DFT results

crystal & symmetry & system & functional & remark & result & measured \\
\hline
InSnSb & P3m1 & +0.75% [0001] uniaxial strain & PBEsol & without LO-TO splitting & highest phonon wavenumber at q = 0 (without LO–TO splitting) 122 cm^-1 & - \\
Pb2CdS3 & Immm & +4.5% biaxial strain in the (001) plane & SG4 & - & lowest zone-center optical phonon frequency (negative if imaginary) -84.93 cm^-1 & - \\
Fe$_{4}$Cu$_{5}$ & I4/mmm & - & PBEsol & - & formation energy from the elements 0.14 eV atom⁻¹ & - \\
Ga$_{4}$Al$_{2}$P$_{5}$Sb & P3m1 & - & PET-OMat-S (machine-learned potential) & - & formation energy from the elements -0.36 eV atom⁻¹ & - \\
CsLiMgS2 & C2/m & - & LDA & - & formation energy from the elements -1.59 eV atom⁻¹ & - \\
SnSe$_{2}$ & R$\bar{3}$m & - & r2SCAN+D3(BJ) & - & optical absorption threshold at 10 per micron 2.464 eV; reflectance at 589 nm 30.55 %; real part of the complex refractive index at 589 nm 3.452; real part of the complex refractive index at 193 nm 1.807; extinction coefficient at 193 nm 2.832 & SnSe2 (P-3m1): refractive index = 3.26 (in the basal plane) \\
Cs$_{3}$At$_{2}$IBr$_{3}$Cl$_{3}$ & Cm & - & PBEsol & - & bulk modulus 11 GPa & - \\
Bi$_{4}$Sb$_{2}$S$_{3}$ & P$\bar{3}$m1 & - & PET-OMat-S+D3(BJ) (machine-learned potential) & - & lowest zone-center optical phonon frequency (negative if imaginary) 21.83 cm^-1 & - \\
InNi$_{2}$Ga & P4/mmm & - & r2SCAN & - & formation energy from the elements -0.24 eV atom⁻¹ & - \\
Hf$_{2}$N$_{2}$Se & P6$_{3}$/mmc & +1.5% (0001) biaxial strain & DSH & - & calculated band gap 1.65 eV & - \\
InGaN$_{2}$ & P3m1 & pressure: 1.5 GPa & B1WC & - & calculated band gap 1.50 eV & In0.5Ga0.5N (alloy, wurtzite, P63mc): band gap = 1.75 eV (film, 295 K, optical absorption) \\
CsYS2 & R-3m & - & r2SCAN & - & cell volume per atom 29.2 Å³/atom & - \\